[SevenNet-l3i5 (machine-learned potential)] monoclinic Ga5AlN6 (Cm): formation energy = -0.7 eV/atom
[CHGNet 0.3.0 (machine-learned potential)] CrPtO2 (C2/m) (remark: doubtful): volume = 12 Å³/atom
[PW91] stannite-type CZTS, +2.25% (110) biaxial strain: calculated band gap = 0.0 eV
[PET-OMAD-S (machine-learned potential)] trigonal In2AlAs3 (P3m1): bulk modulus = 57 GPa
[r2SCAN] rhombohedral NaCrSe2 (R-3m), +3% (0001) biaxial strain: volume = 21 Å³/atom [experiment: unstrained NaCrSe2 (R-3m): volume = 20.34 Å³/atom (4 K, diffraction)]
[PET-OMat-S (machine-learned potential)] trigonal NaGaSSe (P3m1) (remark: doubtful: it includes the strain energy of another functional's geometry): formation energy = -0.2 eV/atom
[rev-vdW-DF2] monoclinic AlB2N3 (Cm): volume = 9 Å³/atom
[MS2] orthorhombic In2VPO8 (Amm2), +2.4% (001) biaxial strain: hole mass (harmonic mean over directions) = 1.599 m_e
[RPBE] tetragonal Ruddlesden-Popper Sr3Hf2O7: electron effective mass = 0.50 m_e
[WC] orthorhombic Y2ScNb (Pmm2): calculated band gap = 0.0 eV
[GFN1-xTB (tight binding)] CuAu-ordered Ga2AsP, +2% (001) biaxial strain: volume = 24 Å³/atom
[PBE] WPCl, nanosheet (remark: without LO-TO splitting): highest zone-center phonon = 389 cm-1